DFT results

AgZnAuI4 (I-4, #82) by r²SCAN => average volume per atom 36.2 Å3/atom
V5Ge3 (P63/mcm, #193), treated as non-magnetic by r²SCAN => average volume per atom 13.8 Å3/atom; vs expt.: V5Ge3 (P63/mcm): volume 14.23 Å³/atom (diffraction)
Na2Sr2N (P-3m1, #164) by r²SCAN => average volume per atom 33.3 Å3/atom
Cu2Pa4O11 (C2/c, #15) by r2SCAN+U => average volume per atom 16.0 Å3/atom
LuZn2AuTe4 (R3m) by r2SCAN+rVV10 => average volume per atom 28.9 Å3/atom
Cs2TiMo3O12 (P321, #150) by r²SCAN => average volume per atom 21.4 Å3/atom
NdCrTeO6 (P-31c, #163) by r2SCAN+U => average volume per atom 13.1 Å3/atom
copper monotelluride (Fm-3m, #225) by r2SCAN+rVV10 => average volume per atom 20.1 Å3/atom; vs expt.: CuTe (Pmmn): volume 21.37 Å³/atom (diffraction)
ZnO (P42/mnm) by r2SCAN+rVV10 => average volume per atom 12.2 Å3/atom; vs expt.: ZnO (P63mc): volume 11.90 Å³/atom (298 K, diffraction)
HgZnSe2 (I-42d, #122) by HSE06+D3 => average volume per atom 24.9 Å3/atom
Cs8Po (I4/m) by r²SCAN => average volume per atom 101.8 Å3/atom
BeGeP2 (Pna21, #33) by r²SCAN => average volume per atom 17.5 Å3/atom